Q: What does DFT-PBEsol give for Al₄CO₄ in Cmc2₁, no. 36 (+2% uniaxial deformation along [010], cell otherwise fixed)?
A: The lowest optical phonon at the zone centre (negative if imaginary) is 149.9 cm⁻¹, the mean electronic relative permittivity is 3.358 and the long-wavelength refractive index (mean over directions) is 1.832.
When unstrained Al4CO4 (orthorhombic) is measured, the refractive index is 2.01 (at 589 nm, greatest principal value).

Task: estimate the MS-PBEl result for Cd₃In₄Mg₄Zn in P4̄3m, no. 215.
Answer: density of states within about 0.4 eV of the Fermi level 0.359 states/eV per atom

Task: estimate the r²SCAN+SOC result for Ti₄Zn in I4/mmm, no. 139.
Answer: formation energy -0.08 eV/atom

Q: What does DFT-HSE06 give for KLaO₆Ti₂ in C2/m, no. 12 (+2% uniaxial deformation along [010], cell otherwise fixed)?
A: The calculated band gap is 5.15 eV.

Q: What does DFT-PBEsol give for In₂Te in C2/m, no. 12 (biaxially strained by -4.5% in the (001) plane) (remark: doubtful)?
A: The energy relative to the unstrained cell is 19.87 meV/atom.

Q: What does HSEsol give for Ni₅Pt in Cmmm, no. 65 (constrained to the CoNi₅ lattice)?
A: The density of states within about 0.2 eV of the Fermi level is 0.319 states/eV per atom, the spin polarisation near the Fermi level is -32.13 % and the largest spin moment on one atom is 1.028 μB.

Task: estimate the r²SCAN+D3(BJ) result for HgMoO₄ in C2/c, no. 15.
Answer: volume 13.6 Å³/atom
In experiments on it, the volume is 13.58 Å³/atom (diffraction).

Q: What does PET-OMat-S (machine-learned potential) give for Cd₂GaNaSe₄ in I4̄, no. 82?
A: The lowest optical phonon at the zone centre (negative if imaginary) is 44.72 cm⁻¹.

Q: What does DFT-PBEsol give for MgTe in P4₂/mnm, no. 136 (at p = 1 GPa) (remark: without LO-TO splitting)?
A: The highest zone-center phonon is 279 cm-1.

Task: estimate the DFT (LDA) result for MgNScY₂ in P4/mmm, no. 123.
Answer: density of states within about 0.2 eV of the Fermi level 0.750 states/eV per atom

Q: What does BEEF-vdW give for double perovskite Ba₂LuO₆Ta?
A: The calculated smallest direct gap is 3.568 eV.

Q: What does DFT-HSE06 give for Sb3As in R-3m?
A: The calculated band gap is 0.00 eV.

Q: What does BLYP give for MgY₂Zn₆ in P3̄m1, no. 164?
A: The density of states within about 0.2 eV of the Fermi level is 0.711 states/eV per atom.

Task: estimate the DFT-r2SCAN result for TaPt in Cmcm (+1.5% biaxial strain in the (010) plane) (remark: without LO-TO splitting).
Answer: highest zone-center phonon 176 cm-1

Task: estimate the DFT-PBEsol result for GePbS₂Sn₄Te₄ in Cm, no. 8.
Answer: density 6.507 g/cm³, mean distance to the nearest neighbour 2.856 Å, lattice constant a 22.02 Å, lattice constant b 4.292 Å, lattice constant c 7.636 Å and β of the conventional cell 109.9 °

Task: estimate the SevenNet-0 (machine-learned potential) result for YTl2BiSe2S2 in P2/m.
Answer: bulk modulus 38 GPa